Computed values

formula & symmetry & case & method & result & experiment \\
\hline
niccolite (NiAs) & - & in the unit cell of MnAs & PBEsol & mean distance to the nearest neighbour 2.465 Å; mean distance from the Ni site to its 8 nearest neighbours 2.519 Å & - \\
ordered Mg0.2Cd0.8Ag & P4/mmm, no. 123 & ε_biax = -2% in the (110) plane & PBEsol & volume 17.6 Å³/atom & - \\
wurtzite BN & - & - & LDA & mean electronic relative permittivity 4.593; long-wavelength refractive index (mean over directions) 2.143; birefringence (extraordinary less ordinary index) 0.037 & BN (cubic, F-43m): electronic permittivity = 4.5 (300 K); BN (hexagonal layered (hBN), P63/mmc): size of the birefringence = 0.9 (single crystal, at 250 nm, optically negative, imaging spectroscopic ellipsometry); BN (phase not stated): refractive index = 2.1 (long-wavelength electronic limit) \\
ordered KTa0.5Nb0.5O3 & P4mm, no. 99 & +2% equibiaxial strain in (001), other strain components zero & GW (G0W0@PBE) & computed band gap 2.51 eV & unstrained KTa0.5Nb0.5O3 (alloy): band gap = 3.6 eV \\
trigonal ZrLi2F6 & - & - & GW (G0W0@PBEsol) & computed band gap 11.07 eV & - \\
InTe-II & - & under an applied pressure of 1 GPa & PBE & density of states within about 0.2 eV of the Fermi level 0.480 states/eV per atom & - \\
ZrTiSi2 & Pmmm & at 8 GPa & PET-OMat-S (machine-learned potential) & volume 15.4 Å³/atom & - \\
Hf3S2Se2Te2 & - & two-dimensional structure, +1% equibiaxial in-plane strain & PBEsol & energy relative to the unstrained cell 1.601 meV/atom; mean in-plane stress, positive in tension 0.707 N/m & - \\